Relaxed structures from a DFT study of Li on Mo's site in MoTe2 (P63/mmc)

They can include metastable forms and reference structures, such as a clean host or a free molecule. Learned potentials proposed many of the starting structures, and made any amorphous part.

A periodic cell (LiMo17Te36, charge -3, net moment 2 μB), relaxed in r2SCAN+rVV10:
54
Lattice="10.6266 0 0 5.3133 9.2029 0 0 0 14.1809" pbc="T T T"
Te 1.833 0.968 1.714
Te 5.333 1.001 1.67
Te 10.607 4.174 1.716
Te 8.888 7.177 1.706
Te 12.386 7.193 1.679
Te 8.848 1.019 1.779
Te 3.478 4.053 1.833
Te 7.095 4.084 1.768
Te 5.312 7.168 1.769
Mo 3.657 1.905 3.546
Mo 6.978 2.013 3.54
Li 10.731 2.111 3.545
Mo 5.322 5.117 3.542
Mo 8.829 5.223 3.544
Mo 12.33 5.276 3.543
Mo 7.17 8.109 3.54
Mo 14.095 8.113 3.541
Mo 10.659 8.204 3.541
Te 8.84 1.015 5.327
Te 3.478 4.057 5.257
Te 7.095 4.082 5.313
Te 5.313 7.172 5.314
Te 1.829 0.971 5.354
Te 5.346 0.997 5.413
Te 10.605 4.176 5.369
Te 8.89 7.177 5.377
Te 12.389 7.197 5.403
Te 3.539 2.043 8.824
Te 7.085 2.042 8.826
Te 10.626 2.045 8.845
Te 5.309 5.112 8.845
Te 8.852 5.112 8.824
Te 12.393 5.11 8.821
Te 7.081 8.178 8.823
Te 14.167 8.186 8.821
Te 10.622 8.182 8.852
Mo 1.79 1.011 10.63
Mo 5.314 1.043 10.635
Mo 8.842 1.016 10.631
Mo 3.529 4.083 10.63
Mo 7.096 4.083 10.633
Mo 10.626 4.114 10.633
Mo 5.313 7.175 10.633
Mo 8.839 7.15 10.632
Mo 12.415 7.151 10.629
Te 3.536 2.042 12.441
Te 7.089 2.04 12.443
Te 10.626 2.044 12.418
Te 5.308 5.109 12.419
Te 8.851 5.11 12.438
Te 12.397 5.11 12.436
Te 7.083 8.179 12.441
Te 10.626 8.175 12.413
Te 14.166 8.184 12.437

A periodic cell (LiMo17Te36, charge -1), relaxed in r2SCAN+rVV10:
54
Lattice="10.6266 0 0 5.3133 9.2029 0 0 0 14.1809" pbc="T T T"
Te 5.342 0.985 1.628
Te 1.844 0.855 1.744
Te 7.061 4.093 1.736
Te 10.522 4.264 1.706
Te 5.306 7.115 1.737
Te 8.908 7.195 1.653
Te 12.376 7.221 1.655
Te 3.419 4.029 1.852
Te 9.014 1.109 1.995
Mo 3.67 1.857 3.539
Mo 6.931 2.05 3.536
Li 11.113 2.367 3.53
Mo 5.303 5.09 3.537
Mo 8.722 5.269 3.538
Mo 12.272 5.305 3.536
Mo 7.153 7.971 3.537
Mo 14.119 8.043 3.541
Mo 10.658 8.221 3.538
Te 9.011 1.104 5.084
Te 3.419 4.03 5.222
Te 1.847 0.857 5.333
Te 7.062 4.092 5.336
Te 5.308 7.112 5.339
Te 5.346 0.985 5.446
Te 10.521 4.253 5.365
Te 8.908 7.195 5.422
Te 12.374 7.216 5.423
Te 3.532 2.037 8.839
Te 7.079 2.039 8.846
Te 10.621 2.043 8.841
Te 5.296 5.101 8.835
Te 8.839 5.107 8.841
Te 12.385 5.105 8.835
Te 7.07 8.168 8.841
Te 14.167 8.179 8.841
Te 10.615 8.178 8.85
Mo 1.768 1.017 10.636
Mo 5.31 1.027 10.64
Mo 8.859 1.025 10.636
Mo 3.533 4.086 10.636
Mo 7.072 4.09 10.636
Mo 10.619 4.095 10.638
Mo 5.308 7.147 10.637
Mo 8.845 7.154 10.636
Mo 12.398 7.154 10.633
Te 3.53 2.038 12.437
Te 7.083 2.04 12.432
Te 10.621 2.041 12.433
Te 5.295 5.1 12.438
Te 8.837 5.106 12.432
Te 12.387 5.107 12.435
Te 7.071 8.169 12.432
Te 10.619 8.171 12.422
Te 14.163 8.176 12.427

A periodic cell (LiMo17Te36, charge +1), relaxed in r2SCAN+rVV10 with forces of up to 0.13 eV/Å left:
54
Lattice="10.6266 0 0 5.3133 9.2029 0 0 0 14.1809" pbc="T T T"
Te 8.912 7.191 1.627
Te 5.361 1.011 1.708
Te 7.063 4.103 1.726
Te 10.498 4.294 1.728
Te 5.311 7.118 1.719
Te 12.401 7.211 1.714
Te 1.859 0.818 1.761
Te 3.449 4.046 1.831
Te 9.038 1.122 1.917
Mo 3.594 1.901 3.546
Mo 7.037 2.103 3.549
Li 11.012 2.322 3.542
Mo 5.317 5.108 3.548
Mo 12.283 5.232 3.549
Mo 8.695 5.301 3.549
Mo 7.163 7.935 3.542
Mo 14.198 8.095 3.547
Mo 10.643 8.201 3.546
Te 9.043 1.116 5.179
Te 1.868 0.81 5.339
Te 3.451 4.043 5.266
Te 5.357 1.008 5.386
Te 7.064 4.103 5.373
Te 10.495 4.284 5.357
Te 5.314 7.122 5.37
Te 12.401 7.21 5.381
Te 8.906 7.199 5.466
Te 3.524 2.029 8.83
Te 7.072 2.035 8.834
Te 10.613 2.038 8.833
Te 5.287 5.094 8.837
Te 8.833 5.1 8.838
Te 12.379 5.099 8.83
Te 7.065 8.162 8.839
Te 10.617 8.173 8.845
Te 14.156 8.17 8.834
Mo 1.761 1.013 10.629
Mo 5.305 1.025 10.626
Mo 8.85 1.019 10.626
Mo 3.521 4.077 10.628
Mo 7.068 4.082 10.629
Mo 10.614 4.085 10.629
Mo 5.299 7.146 10.629
Mo 12.396 7.146 10.629
Mo 8.842 7.15 10.628
Te 3.524 2.03 12.425
Te 7.073 2.033 12.421
Te 10.612 2.034 12.421
Te 5.286 5.094 12.42
Te 8.833 5.101 12.418
Te 12.377 5.099 12.426
Te 7.065 8.165 12.421
Te 10.618 8.172 12.411
Te 14.155 8.172 12.42

A periodic cell (LiMo17Te36, charge +1, net moment 2 μB), relaxed in r2SCAN+rVV10:
54
Lattice="10.6266 0 0 5.3133 9.2029 0 0 0 14.1809" pbc="T T T"
Te 5.327 0.986 1.645
Te 8.919 7.196 1.618
Te 7.071 4.093 1.733
Te 10.521 4.263 1.746
Te 5.312 7.137 1.728
Te 12.364 7.191 1.658
Te 1.859 0.851 1.762
Te 3.469 4.052 1.834
Te 8.957 1.075 2.004
Mo 3.645 1.89 3.542
Mo 6.912 2.072 3.544
Li 11.052 2.315 3.543
Mo 5.342 5.125 3.542
Mo 8.709 5.319 3.544
Mo 12.305 5.273 3.544
Mo 7.188 7.947 3.54
Mo 14.116 8.016 3.539
Mo 10.639 8.2 3.542
Te 8.953 1.079 5.08
Te 1.858 0.851 5.322
Te 3.471 4.051 5.25
Te 10.521 4.264 5.34
Te 5.322 0.984 5.439
Te 7.072 4.094 5.351
Te 5.31 7.137 5.352
Te 12.369 7.195 5.427
Te 8.917 7.198 5.467
Te 3.531 2.041 8.838
Te 7.082 2.041 8.84
Te 10.618 2.04 8.831
Te 5.298 5.103 8.833
Te 8.838 5.107 8.846
Te 12.39 5.106 8.836
Te 7.069 8.171 8.845
Te 14.166 8.181 8.835
Te 10.622 8.181 8.854
Mo 1.762 1.024 10.633
Mo 5.311 1.031 10.634
Mo 8.859 1.025 10.632
Mo 3.535 4.087 10.632
Mo 7.07 4.089 10.633
Mo 10.622 4.085 10.63
Mo 5.304 7.147 10.631
Mo 8.848 7.156 10.632
Mo 12.403 7.154 10.63
Te 3.531 2.04 12.428
Te 7.085 2.041 12.428
Te 10.618 2.041 12.432
Te 5.298 5.102 12.431
Te 8.841 5.105 12.418
Te 12.39 5.105 12.425
Te 7.07 8.169 12.418
Te 10.624 8.175 12.412
Te 14.165 8.179 12.424

A periodic cell (LiMo17Te36, charge +3), relaxed in r2SCAN+rVV10:
54
Lattice="10.6266 0 0 5.3133 9.2029 0 0 0 14.1809" pbc="T T T"
Te 8.925 7.192 1.632
Te 5.354 1.004 1.678
Te 7.067 4.103 1.728
Te 5.312 7.123 1.723
Te 12.394 7.205 1.685
Te 1.855 0.827 1.778
Te 10.513 4.275 1.771
Te 3.458 4.046 1.855
Te 9.005 1.1 2.025
Mo 3.626 1.873 3.561
Mo 6.954 2.116 3.568
Li 11.064 2.326 3.6
Mo 5.349 5.127 3.559
Mo 8.688 5.306 3.568
Mo 12.284 5.274 3.563
Mo 7.161 7.932 3.559
Mo 14.169 8.024 3.561
Mo 10.671 8.216 3.56
Te 9.004 1.107 5.097
Te 1.883 0.824 5.349
Te 3.46 4.048 5.26
Te 5.357 1.002 5.436
Te 7.064 4.106 5.392
Te 10.509 4.301 5.37
Te 5.312 7.122 5.391
Te 12.396 7.215 5.431
Te 8.925 7.212 5.477
Te 3.519 2.035 8.82
Te 7.071 2.041 8.824
Te 10.604 2.031 8.807
Te 5.284 5.095 8.816
Te 8.822 5.106 8.836
Te 12.374 5.1 8.821
Te 7.056 8.16 8.833
Te 10.618 8.179 8.837
Te 14.161 8.179 8.819
Mo 1.749 1.017 10.607
Mo 5.304 1.026 10.61
Mo 8.854 1.025 10.61
Mo 3.526 4.08 10.606
Mo 7.059 4.085 10.612
Mo 10.611 4.069 10.603
Mo 5.294 7.135 10.61
Mo 8.846 7.156 10.61
Mo 12.4 7.151 10.607
Te 3.521 2.027 12.407
Te 7.079 2.036 12.412
Te 10.613 2.03 12.418
Te 5.286 5.09 12.416
Te 8.837 5.095 12.398
Te 12.381 5.093 12.405
Te 7.064 8.16 12.398
Te 10.624 8.171 12.396
Te 14.161 8.171 12.406

A periodic cell (LiMo17Te36, charge -2, net moment 1 μB), relaxed in r2SCAN+rVV10 with forces of up to 0.17 eV/Å left:
54
Lattice="10.6266 0 0 5.3133 9.2029 0 0 0 14.1809" pbc="T T T"
Te 1.824 0.919 1.708
Te 5.343 1.001 1.666
Te 10.568 4.205 1.696
Te 8.89 7.185 1.707
Te 12.388 7.207 1.676
Te 3.449 4.041 1.841
Te 7.075 4.089 1.759
Te 5.306 7.134 1.751
Te 8.925 1.054 1.867
Mo 3.631 1.874 3.542
Mo 6.972 2.039 3.54
Li 10.993 2.29 3.538
Mo 5.311 5.106 3.542
Mo 8.799 5.224 3.542
Mo 12.287 5.276 3.541
Mo 7.138 8.065 3.539
Mo 14.121 8.076 3.541
Mo 10.674 8.222 3.542
Te 8.929 1.057 5.208
Te 3.449 4.04 5.243
Te 7.077 4.09 5.323
Te 5.306 7.135 5.332
Te 1.82 0.919 5.368
Te 5.345 1 5.417
Te 10.569 4.206 5.392
Te 8.889 7.183 5.376
Te 12.39 7.205 5.407
Te 3.534 2.04 8.832
Te 7.083 2.04 8.835
Te 10.623 2.044 8.839
Te 5.299 5.103 8.837
Te 8.843 5.108 8.834
Te 12.39 5.108 8.829
Te 7.073 8.172 8.834
Te 14.166 8.183 8.831
Te 10.618 8.178 8.851
Mo 1.775 1.014 10.633
Mo 5.31 1.032 10.636
Mo 8.852 1.022 10.633
Mo 3.53 4.084 10.633
Mo 7.079 4.086 10.633
Mo 10.621 4.101 10.634
Mo 5.307 7.156 10.633
Mo 8.841 7.151 10.633
Mo 12.404 7.152 10.631
Te 3.533 2.039 12.437
Te 7.086 2.039 12.435
Te 10.624 2.043 12.427
Te 5.299 5.102 12.43
Te 8.842 5.108 12.431
Te 12.391 5.109 12.434
Te 7.075 8.171 12.433
Te 10.621 8.173 12.416
Te 14.165 8.18 12.432

A periodic cell (LiMo17Te36, charge -2, net moment 3 μB), relaxed in r2SCAN+rVV10:
54
Lattice="10.6266 0 0 5.3133 9.2029 0 0 0 14.1809" pbc="T T T"
Te 1.823 0.936 1.723
Te 5.337 0.997 1.66
Te 10.582 4.2 1.707
Te 8.889 7.188 1.709
Te 12.385 7.201 1.671
Te 8.889 1.035 1.85
Te 3.468 4.048 1.834
Te 7.089 4.087 1.765
Te 5.313 7.144 1.751
Mo 3.642 1.893 3.541
Mo 6.966 2.028 3.542
Li 10.86 2.224 3.538
Mo 5.319 5.114 3.541
Mo 8.82 5.23 3.542
Mo 12.316 5.277 3.54
Mo 7.142 8.083 3.541
Mo 14.118 8.076 3.539
Mo 10.666 8.215 3.541
Te 8.889 1.036 5.23
Te 3.467 4.049 5.248
Te 7.09 4.088 5.319
Te 5.312 7.145 5.33
Te 1.822 0.935 5.357
Te 5.336 0.993 5.423
Te 10.584 4.201 5.377
Te 8.89 7.187 5.373
Te 12.387 7.2 5.41
Te 3.536 2.042 8.833
Te 7.084 2.042 8.835
Te 10.624 2.044 8.839
Te 5.304 5.106 8.836
Te 8.848 5.11 8.833
Te 12.392 5.108 8.83
Te 7.077 8.174 8.833
Te 10.621 8.18 8.849
Te 14.167 8.182 8.833
Mo 1.776 1.017 10.632
Mo 5.312 1.033 10.636
Mo 8.853 1.022 10.633
Mo 3.534 4.086 10.633
Mo 7.083 4.088 10.633
Mo 10.623 4.101 10.634
Mo 5.311 7.157 10.633
Mo 8.844 7.152 10.633
Mo 12.405 7.153 10.631
Te 3.534 2.041 12.437
Te 7.087 2.041 12.434
Te 10.624 2.043 12.427
Te 5.304 5.105 12.43
Te 8.846 5.109 12.433
Te 12.394 5.108 12.434
Te 7.078 8.174 12.432
Te 10.623 8.174 12.418
Te 14.167 8.18 12.431

A periodic cell (LiMo17Te36, net moment 1 μB), relaxed in r2SCAN+rVV10:
54
Lattice="10.6266 0 0 5.3133 9.2029 0 0 0 14.1809" pbc="T T T"
Te 8.902 7.189 1.633
Te 1.837 0.847 1.741
Te 5.334 0.992 1.666
Te 7.067 4.089 1.736
Te 10.51 4.254 1.716
Te 5.306 7.129 1.731
Te 12.375 7.201 1.677
Te 3.45 4.044 1.833
Te 9.006 1.102 1.964
Mo 3.62 1.885 3.54
Mo 6.964 2.063 3.541
Li 11.083 2.344 3.54
Mo 5.325 5.113 3.539
Mo 8.712 5.298 3.541
Mo 12.285 5.26 3.54
Mo 7.169 7.958 3.538
Mo 14.134 8.059 3.538
Mo 10.641 8.201 3.54
Te 9.005 1.101 5.116
Te 3.452 4.044 5.248
Te 1.84 0.845 5.341
Te 7.068 4.09 5.345
Te 5.305 7.129 5.346
Te 5.333 0.989 5.413
Te 10.511 4.252 5.364
Te 8.902 7.19 5.446
Te 12.378 7.201 5.403
Te 3.532 2.039 8.836
Te 7.082 2.039 8.84
Te 10.62 2.042 8.837
Te 5.296 5.102 8.838
Te 8.839 5.107 8.844
Te 12.389 5.106 8.835
Te 7.071 8.169 8.844
Te 14.164 8.181 8.838
Te 10.62 8.178 8.853
Mo 1.766 1.019 10.633
Mo 5.309 1.03 10.635
Mo 8.857 1.024 10.634
Mo 3.531 4.084 10.634
Mo 7.073 4.086 10.634
Mo 10.621 4.091 10.634
Mo 5.304 7.151 10.634
Mo 8.845 7.153 10.634
Mo 12.401 7.152 10.634
Te 3.531 2.038 12.433
Te 7.084 2.039 12.431
Te 10.621 2.042 12.431
Te 5.296 5.101 12.43
Te 8.839 5.106 12.424
Te 12.389 5.106 12.432
Te 7.071 8.17 12.425
Te 10.622 8.175 12.415
Te 14.163 8.18 12.428

A periodic cell (LiMo17Te36, net moment 3 μB), relaxed in r2SCAN+rVV10:
54
Lattice="10.6266 0 0 5.3133 9.2029 0 0 0 14.1809" pbc="T T T"
Te 5.325 0.979 1.616
Te 12.36 7.189 1.632
Te 10.569 4.218 1.749
Te 5.32 7.139 1.743
Te 8.915 7.199 1.682
Te 1.844 0.916 1.763
Te 3.481 4.058 1.834
Te 7.081 4.099 1.753
Te 8.877 1.031 1.992
Mo 3.675 1.902 3.542
Mo 6.869 2.058 3.545
Li 10.968 2.268 3.541
Mo 5.33 5.121 3.543
Mo 8.796 5.261 3.543
Mo 12.334 5.293 3.547
Mo 7.164 8.047 3.541
Mo 14.091 7.987 3.54
Mo 10.672 8.219 3.543
Te 8.886 1.046 5.079
Te 1.841 0.916 5.317
Te 3.483 4.056 5.255
Te 7.084 4.098 5.333
Te 10.574 4.222 5.345
Te 5.319 7.141 5.342
Te 8.915 7.196 5.404
Te 5.319 0.976 5.467
Te 12.366 7.197 5.454
Te 3.533 2.042 8.838
Te 7.083 2.042 8.837
Te 10.618 2.04 8.832
Te 5.303 5.105 8.831
Te 8.842 5.108 8.841
Te 12.392 5.106 8.836
Te 7.073 8.172 8.84
Te 14.167 8.181 8.835
Te 10.621 8.18 8.851
Mo 1.764 1.022 10.632
Mo 5.311 1.03 10.634
Mo 8.858 1.025 10.632
Mo 3.539 4.089 10.631
Mo 7.075 4.09 10.632
Mo 10.622 4.087 10.63
Mo 5.308 7.15 10.631
Mo 8.848 7.155 10.631
Mo 12.402 7.155 10.63
Te 3.531 2.043 12.427
Te 7.085 2.042 12.428
Te 10.619 2.041 12.431
Te 5.302 5.105 12.432
Te 8.844 5.107 12.423
Te 12.392 5.106 12.424
Te 7.074 8.171 12.422
Te 10.623 8.175 12.413
Te 14.166 8.18 12.425

A periodic cell (LiMo17Te36, charge +2, net moment 1 μB), relaxed in r2SCAN+rVV10:
54
Lattice="10.6266 0 0 5.3133 9.2029 0 0 0 14.1809" pbc="T T T"
Te 8.919 7.195 1.616
Te 5.356 1.005 1.69
Te 7.064 4.098 1.723
Te 10.505 4.291 1.742
Te 5.312 7.123 1.717
Te 12.395 7.205 1.694
Te 1.865 0.825 1.758
Te 3.458 4.047 1.828
Te 9.022 1.106 1.947
Mo 3.607 1.895 3.543
Mo 7.004 2.104 3.549
Li 11.025 2.316 3.544
Mo 5.333 5.119 3.545
Mo 12.29 5.246 3.548
Mo 8.691 5.313 3.548
Mo 7.171 7.934 3.542
Mo 14.183 8.068 3.542
Mo 10.649 8.202 3.545
Te 9.021 1.108 5.144
Te 1.868 0.825 5.329
Te 3.458 4.046 5.263
Te 5.351 1.005 5.399
Te 7.063 4.1 5.372
Te 10.504 4.287 5.351
Te 5.311 7.125 5.369
Te 12.398 7.209 5.397
Te 8.915 7.204 5.473
Te 3.524 2.032 8.835
Te 7.073 2.036 8.837
Te 10.611 2.034 8.831
Te 5.285 5.094 8.833
Te 8.83 5.102 8.846
Te 12.379 5.102 8.835
Te 7.062 8.163 8.845
Te 14.158 8.174 8.834
Te 10.617 8.176 8.851
Mo 1.755 1.015 10.631
Mo 5.305 1.026 10.63
Mo 8.851 1.019 10.629
Mo 3.524 4.078 10.629
Mo 7.062 4.082 10.63
Mo 10.614 4.079 10.628
Mo 5.296 7.14 10.629
Mo 12.397 7.149 10.63
Mo 8.842 7.151 10.63
Te 3.524 2.03 12.426
Te 7.076 2.034 12.425
Te 10.611 2.034 12.428
Te 5.287 5.093 12.426
Te 8.833 5.099 12.415
Te 12.381 5.099 12.425
Te 7.063 8.161 12.416
Te 10.619 8.171 12.411
Te 14.158 8.172 12.422

A periodic cell (LiMo17Te36, charge -5), relaxed in r2SCAN+rVV10:
54
Lattice="10.6266 0 0 5.3133 9.2029 0 0 0 14.1809" pbc="T T T"
Te 1.813 0.983 1.743
Te 5.341 1 1.655
Te 10.624 4.179 1.733
Te 8.894 7.194 1.73
Te 12.404 7.212 1.671
Te 8.849 1.017 1.8
Te 3.49 4.059 1.838
Te 7.119 4.099 1.777
Te 5.337 7.156 1.769
Mo 3.677 1.909 3.545
Mo 6.942 2.02 3.539
Mo 5.332 5.116 3.544
Mo 8.872 5.23 3.543
Mo 12.348 5.296 3.54
Mo 7.157 8.123 3.545
Mo 14.116 8.061 3.55
Mo 10.677 8.22 3.544
Li 10.73 2.13 3.558
Te 3.488 4.062 5.248
Te 1.826 0.983 5.346
Te 8.847 1.01 5.293
Te 7.122 4.097 5.3
Te 5.34 7.151 5.332
Te 5.35 0.998 5.431
Te 10.619 4.173 5.356
Te 8.894 7.196 5.357
Te 12.4 7.203 5.418
Te 7.104 2.043 8.807
Te 3.549 2.052 8.806
Te 8.862 5.123 8.8
Te 12.407 5.114 8.802
Te 7.093 8.177 8.798
Te 14.177 8.193 8.799
Te 10.641 2.057 8.89
Te 5.324 5.12 8.87
Te 10.635 8.188 8.884
Mo 1.849 0.987 10.632
Mo 8.816 1 10.634
Mo 5.325 1.092 10.639
Mo 3.514 4.075 10.634
Mo 7.143 4.072 10.633
Mo 10.634 4.183 10.639
Mo 8.816 7.134 10.635
Mo 12.461 7.13 10.633
Mo 5.326 7.219 10.636
Te 10.641 2.054 12.378
Te 5.325 5.117 12.399
Te 10.637 8.182 12.387
Te 3.546 2.049 12.467
Te 7.105 2.043 12.47
Te 8.854 5.122 12.471
Te 12.412 5.115 12.466
Te 7.099 8.185 12.469
Te 14.175 8.197 12.462

A periodic cell (LiMo17Te36, charge -4, net moment 1 μB), relaxed in r2SCAN+rVV10:
54
Lattice="10.6266 0 0 5.3133 9.2029 0 0 0 14.1809" pbc="T T T"
Te 12.374 7.196 1.65
Te 1.819 0.965 1.707
Te 5.326 0.995 1.658
Te 10.604 4.164 1.714
Te 8.887 7.169 1.69
Te 8.851 1.021 1.773
Te 3.466 4.055 1.828
Te 7.083 4.09 1.755
Te 5.305 7.175 1.777
Mo 3.65 1.901 3.536
Mo 6.955 2.013 3.526
Li 10.78 2.139 3.542
Mo 5.315 5.113 3.534
Mo 8.823 5.217 3.535
Mo 12.316 5.292 3.531
Mo 7.188 8.105 3.533
Mo 14.043 8.093 3.537
Mo 10.665 8.196 3.533
Te 3.466 4.055 5.24
Te 8.861 1.025 5.277
Te 7.084 4.086 5.307
Te 5.306 7.174 5.298
Te 1.829 0.964 5.363
Te 5.338 0.996 5.406
Te 10.602 4.165 5.364
Te 8.889 7.17 5.377
Te 12.372 7.19 5.417
Te 3.538 2.044 8.815
Te 7.087 2.04 8.816
Te 10.627 2.046 8.843
Te 5.308 5.112 8.836
Te 8.85 5.112 8.811
Te 12.392 5.108 8.811
Te 7.08 8.175 8.809
Te 10.62 8.183 8.849
Te 14.167 8.19 8.806
Mo 1.796 1.003 10.623
Mo 5.313 1.047 10.63
Mo 8.838 1.014 10.625
Mo 3.526 4.083 10.625
Mo 7.098 4.081 10.624
Mo 10.621 4.123 10.627
Mo 8.831 7.146 10.625
Mo 12.417 7.148 10.62
Mo 5.313 7.178 10.625
Te 3.534 2.042 12.439
Te 7.092 2.039 12.443
Te 10.628 2.045 12.409
Te 5.308 5.11 12.414
Te 8.846 5.111 12.438
Te 12.395 5.11 12.434
Te 7.082 8.177 12.44
Te 10.624 8.174 12.404
Te 14.166 8.186 12.434

A periodic cell (LiMo17Te36, charge -3, net moment 2 μB), relaxed in r2SCAN+rVV10 with forces of up to 0.11 eV/Å left:
54
Lattice="10.6266 0 0 5.3133 9.2029 0 0 0 14.1809" pbc="T T T"
Te 5.31 0.992 1.642
Te 12.358 7.188 1.635
Te 1.821 0.943 1.689
Te 7.059 4.099 1.732
Te 10.575 4.18 1.69
Te 8.88 7.172 1.68
Te 3.449 4.049 1.829
Te 5.301 7.166 1.758
Te 8.873 1.046 1.857
Mo 3.637 1.896 3.533
Mo 6.936 2.037 3.521
Li 10.898 2.186 3.53
Mo 5.303 5.113 3.525
Mo 8.796 5.215 3.52
Mo 12.3 5.29 3.529
Mo 7.177 8.093 3.525
Mo 14.049 8.082 3.525
Mo 10.662 8.199 3.523
Te 8.873 1.049 5.235
Te 3.454 4.055 5.236
Te 7.066 4.096 5.304
Te 10.571 4.178 5.343
Te 5.299 7.17 5.292
Te 1.827 0.936 5.352
Te 5.339 0.99 5.405
Te 8.89 7.168 5.365
Te 12.369 7.205 5.412
Te 3.542 2.04 8.814
Te 7.089 2.041 8.82
Te 10.632 2.043 8.828
Te 5.311 5.108 8.823
Te 8.852 5.107 8.818
Te 12.396 5.106 8.811
Te 7.083 8.168 8.813
Te 10.622 8.178 8.839
Te 14.175 8.183 8.815
Mo 1.79 1.007 10.618
Mo 5.318 1.037 10.624
Mo 8.854 1.02 10.619
Mo 3.538 4.085 10.618
Mo 7.09 4.083 10.623
Mo 10.629 4.106 10.623
Mo 8.842 7.147 10.623
Mo 12.414 7.149 10.617
Mo 5.319 7.16 10.623
Te 3.54 2.042 12.426
Te 7.094 2.038 12.429
Te 10.633 2.041 12.411
Te 5.309 5.106 12.42
Te 8.85 5.106 12.428
Te 12.4 5.108 12.423
Te 7.084 8.174 12.428
Te 10.628 8.173 12.405
Te 14.172 8.182 12.421

A periodic cell (LiMo17Te36, charge -3, net moment 2 μB), relaxed in r2SCAN+rVV10 with forces of up to 0.10 eV/Å left:
54
Lattice="10.6266 0 0 5.3133 9.2029 0 0 0 14.1809" pbc="T T T"
Te 5.326 0.99 1.646
Te 1.817 0.937 1.715
Te 10.581 4.201 1.698
Te 8.884 7.191 1.698
Te 12.377 7.201 1.667
Te 3.465 4.048 1.84
Te 7.093 4.083 1.772
Te 5.313 7.142 1.759
Te 8.908 1.046 1.881
Mo 3.649 1.886 3.542
Mo 6.934 2.001 3.54
Li 10.993 2.294 3.54
Mo 5.318 5.109 3.542
Mo 8.831 5.244 3.541
Mo 12.309 5.279 3.539
Mo 7.151 8.079 3.542
Mo 14.093 8.064 3.543
Mo 10.661 8.221 3.541
Te 8.905 1.047 5.205
Te 3.464 4.048 5.242
Te 7.093 4.083 5.309
Te 5.312 7.141 5.328
Te 1.819 0.936 5.365
Te 5.328 0.988 5.436
Te 10.581 4.197 5.385
Te 8.886 7.188 5.385
Te 12.377 7.199 5.416
Te 3.533 2.041 8.83
Te 7.082 2.04 8.834
Te 10.623 2.044 8.838
Te 5.302 5.105 8.83
Te 8.844 5.108 8.83
Te 12.39 5.106 8.827
Te 7.072 8.17 8.828
Te 10.616 8.178 8.848
Te 14.167 8.183 8.829
Mo 1.776 1.012 10.631
Mo 5.309 1.033 10.636
Mo 8.851 1.02 10.632
Mo 3.534 4.086 10.633
Mo 7.079 4.087 10.632
Mo 10.62 4.103 10.634
Mo 8.838 7.149 10.633
Mo 5.308 7.154 10.634
Mo 12.404 7.151 10.629
Te 3.531 2.041 12.438
Te 7.087 2.04 12.438
Te 10.624 2.043 12.427
Te 5.303 5.104 12.436
Te 8.841 5.108 12.437
Te 12.391 5.108 12.435
Te 7.074 8.172 12.435
Te 10.62 8.172 12.417
Te 14.165 8.18 12.432

A periodic cell (LiMo17Te36, charge -1, net moment 2 μB), relaxed in r2SCAN+rVV10 with forces of up to 0.12 eV/Å left:
54
Lattice="10.6266 0 0 5.3133 9.2029 0 0 0 14.1809" pbc="T T T"
Te 1.844 0.886 1.716
Te 5.338 1 1.688
Te 10.55 4.24 1.707
Te 5.306 7.13 1.744
Te 8.896 7.187 1.663
Te 12.388 7.202 1.697
Te 8.926 1.054 1.827
Te 3.445 4.038 1.834
Te 7.074 4.089 1.75
Mo 7.002 2.043 3.543
Li 10.923 2.258 3.514
Mo 5.31 5.102 3.544
Mo 8.744 5.272 3.541
Mo 7.154 8.001 3.535
Mo 14.141 8.1 3.542
Mo 10.647 8.203 3.547
Mo 3.614 1.893 3.552
Mo 12.297 5.254 3.551
Te 8.976 1.083 5.207
Te 3.453 4.043 5.263
Te 7.076 4.088 5.338
Te 5.308 7.134 5.34
Te 1.836 0.892 5.358
Te 5.35 1 5.403
Te 10.551 4.238 5.38
Te 8.889 7.189 5.429
Te 12.396 7.209 5.394
Te 3.535 2.039 8.833
Te 7.084 2.04 8.837
Te 10.625 2.045 8.84
Te 5.299 5.104 8.837
Te 8.844 5.109 8.838
Te 12.39 5.109 8.83
Te 7.074 8.173 8.839
Te 10.621 8.18 8.849
Te 14.167 8.183 8.834
Mo 1.774 1.018 10.634
Mo 5.312 1.031 10.634
Mo 8.857 1.024 10.634
Mo 3.532 4.084 10.631
Mo 7.078 4.087 10.633
Mo 10.623 4.099 10.634
Mo 5.308 7.154 10.632
Mo 8.846 7.154 10.633
Mo 12.404 7.154 10.631
Te 3.535 2.04 12.434
Te 7.085 2.04 12.432
Te 10.626 2.044 12.428
Te 5.299 5.102 12.428
Te 8.843 5.108 12.428
Te 12.393 5.11 12.431
Te 7.075 8.171 12.429
Te 10.624 8.175 12.417
Te 14.166 8.18 12.429
